{"formula": "tetragonal GeCuPF", "sg": "P4/mmm, no. 123", "case": "on the lattice of SnCuPF", "xc": "GGA-PBEsol", "density of states within about 0.2 eV of the Fermi level [states/eV per atom]": 0.209, "mean Fermi velocity [10⁵ m/s]": 9.911, "shear modulus (Hill average) [GPa]": 31.82, "Young's modulus (Hill average) [GPa]": 76.41, "elastic constant C11 [GPa]": 59.21, "elastic constant C12 [GPa]": 2.63}
{"formula": "BiO2", "sg": "P42/mnm", "case": "+2.4% uniaxial strain along [001]", "expt.": "unstrained BiO2 (P21/m): volume = 23.80 Å³/atom (298 K, diffraction)", "xc": "r²SCAN", "volume [Å³ per atom]": 15.5}
{"formula": "orthorhombic ordered Mg0.5Cd0.5Se0.25Te0.75", "sg": "Pmmm, no. 47", "xc": "LDA", "volume [Å³ per atom]": 25.1}
{"formula": "orthorhombic Sn2CuAu", "sg": "Pnnm, no. 58", "xc": "WC", "volume [Å³ per atom]": 20.7}
{"formula": "dhcp Fe", "xc": "LDA", "remark": "doubtful", "density of states within about 0.2 eV of the Fermi level [states/eV per atom]": 1.576, "mean Fermi velocity [10⁵ m/s]": 2.773}
{"formula": "BaCO3", "sg": "R-3c", "xc": "PBE0", "calculated band gap [eV]": 6.90}
{"formula": "CuO", "sg": "P42/mmc", "case": "+2.4% uniaxial strain along [001], other dimensions held", "xc": "PBE+D3", "density of states within about 0.2 eV of the Fermi level [states/eV per atom]": 0.569, "mean Fermi velocity [10⁵ m/s]": 2.910}
{"formula": "monoclinic V3AgO8", "sg": "P21/m, no. 11", "xc": "r²SCAN", "calculated gap between filled and empty bands at the mesh's k-points, which can be wider than the band gap (0 if under 0.1 eV) [eV]": 0.94}
{"formula": "hexagonal In4Co4La", "sg": "P63/mmc, no. 194", "xc": "GGA-PBE", "volume [Å³ per atom]": 18.6}
{"formula": "hexagonal MoW5N6", "sg": "P-6m2, no. 187", "case": "+1.5% biaxial strain in the (0001) plane", "xc": "PET-OMat-S (machine-learned potential)", "volume [Å³ per atom]": 10.5}
{"formula": "tetragonal Ti2NbHfO8", "sg": "P-4m2, no. 115", "xc": "GGA-PBE", "remark": "doubtful", "density of states within about 0.4 eV of the Fermi level [states/eV per atom]": 0.339, "spin polarisation near the Fermi level [%]": 68.26}
{"formula": "monoclinic Cu7InO4", "sg": "P2/m, no. 10", "case": "+1% uniaxial strain along [001]", "xc": "GGA-PBEsol", "lattice constant a [Å]": 4.259, "lattice constant b [Å]": 5.743, "lattice constant c [Å]": 6.899, "density [g/cm³]": 6.249, "mean distance to the nearest neighbour [Å]": 1.891, "shortest distance from Cu to its first shell of neighbours [Å]": 1.830}
{"formula": "HfWNb2N4", "sg": "P2/m", "xc": "LDA", "volume [Å³ per atom]": 10.4}
{"formula": "In3AlP4", "sg": "Amm2", "case": "-2% uniaxial strain along [010]", "expt.": "In3AlP4 (alloy, P63mc): band gap = 2.05 eV (nanostructure, 300 K, cathodoluminescence)", "xc": "HSE06@PBE", "calculated band gap [eV]": 1.66}
{"formula": "CaPbSn2O6", "sg": "P4/mmm", "xc": "HSE06@PBE", "calculated band gap [eV]": 3.43}
{"formula": "B2 RuHf", "expt.": "volume = 16.77 Å³/atom (diffraction)", "xc": "r²SCAN", "volume [Å³ per atom]": 16.8}